Benchmark for Tb2InGe2 (P4/mbm)

### Volume
| source | value | notes |
|---|---|---|
| r2SCAN | 22.77 Å³/atom | calculated |
| measured | 22.50 Å³/atom | 120 K, diffraction |